Computed values

compound & space group & system & functional & remark & result & experiment \\
\hline
Mg8ZnN6 & P63/mcm & - & r2SCAN & - & formation energy per atom -0.79 eV atom⁻¹ & - \\
tin carbide & Fm-3m & - & r²SCAN+rVV10 & - & bulk modulus B0 154 GPa & - \\
CoGeSi & F-43m & - & r2SCAN & - & bulk modulus B0 159 GPa & - \\
V2Mn3Al & P-3m1 & (10-11) facet & r2SCAN & - & surface energy per unit area 2.35 J m-2 & - \\
Pr5Si4 & P41212 & wavelength: 633, thickness: 10 & PBEsol, from the optical spectrum & - & free-carrier plasma energy 1.22 eV & - \\
SmMn6Sn6 & P6/mmm & (10-10) facet & r2SCAN & - & surface energy per unit area 0.88 J m-2 & - \\
NaCuZrSe3 & Pnma & - & r2SCAN & - & bulk modulus B0 38 GPa & - \\
Ba2AlGe2 & Ibam & (110) facet & r2SCAN & - & surface energy per unit area 0.47 J m-2 & - \\
SrPtZn & Pnma & (101) facet & LDA & - & WF 2.70 eV & - \\
Li8CaZn4 & I4/mmm & - & r2SCAN & - & ρph(300 K) along the best-conducting direction (r2SCAN, SOC-corrected where applicable) 8.12 μΩ·cm & - \\
HfRu3B & Pm-3m & gap: HSE06, wavelength: 248, period: 100, width: 30, height: 150 & an index that was given by hand & with an index that was given by hand & 248 nm extinction ratio as a wire-grid polarizer 28.9 dB; wire-grid polarizer transmittance at 248 nm 48 %; 248 nm refractive index (RI) of the film 1.93; imaginary refractive index k of the film at 248 nm 2.59 & - \\
Mg4Se3S & Pmm2 & temperature: 300, mass of: Se, mass: 127.6 & Boltzmann equation in r²SCAN+rVV10, with Se's mass set to 127.6 & - & wave-like tunneling fraction of the lattice thermal conductivity at 300 K from the Boltzmann transport equation in r2SCAN with the mass of one element altered 0.69 %; Γ_4ph/Γ_total of heat-carrying phonons at 300 K (r2SCAN, BTE, mass of one element changed) 10.9 %; κ-weighted median phonon MFP at 300 K with mass substitution on one element (Boltzmann transport, r2SCAN meta-GGA) 90.5 nm; r2SCAN phonon thermal conductivity in the a direction at 300 K from Boltzmann transport theory with one element's mass artificially altered 14.44 W/m·K; κl,b (300 K, BTE, r2SCAN, mass substitution on one element) 10.69 W/m·K; r²SCAN Boltzmann transport lattice thermal conductivity κ_lat along c at 300 K with an artificial mass for one element 10.16 W/m·K & - \\
wurtzite gallium nitride & P63mc & - & HSE06 & - & cell volume per atom 11.4 A^3/atom & volume = 11.52 Å³/atom (diffraction) \\
AuInSe2 & R-3m & - & r²SCAN+rVV10 & - & magnetization M 0.00 μ_B/atom & - \\
Lu3AlO6 & Cmc21 & - & r²SCAN+rVV10, an upper bound & - & energy barrier for polarization reversal 269.1 meV atom⁻¹ & - \\
Ga2CS & I-42d & - & HSE06 & - & theoretical direct band gap 2.53 eV & - \\
Ti3MoGa2 & Cmmm & - & r2SCAN & - & a* − b* -2.7 & - \\
cadmium metagermanate & C2/c & - & HSE06 & - & theoretical direct band gap 3.44 eV & - \\
PbPd3O6 & Cmmm & - & r2SCAN & - & theoretical VBM–CBM gap 0.00 eV & - \\
Y2FeCrO6 & P21/c & (010) facet & r²SCAN+U & - & surface energy per unit area 1.55 J m-2 & - \\
Zr6ON5 & C2/m & - & r2SCAN & - & formation energy per atom -2.06 eV atom⁻¹ & - \\
Si5Se6 & R-3m & no spin & r²SCAN+D4 & - & density 3.72 g/cm^3 & - \\
La2TeS2 & P-3m1 & temperature: 300 & Boltzmann equation in the hybrid HSE06+D3 & - & average lattice thermal conductivity at 300 K from the Boltzmann transport equation (HSE06) 6.15 W/m·K; HSE06-BTE phonon thermal conductivity at 300 K, minimised over all directions 5.67 W/m·K; HSE06 Boltzmann-transport lattice thermal conductivity anisotropy (highest/lowest direction) at 300 K 1.26; average phonon linewidth as a percentage of frequency at 300 K from a BTE calculation at the HSE06 level 1.10 %; coherence (tunnelling) conductivity normalised to total κL at 300 K (HSE06 + BTE) 1.00 % & - \\
SrMg3SnN4 & Cm & - & r2SCAN & - & bulk modulus B0 106 GPa & - \\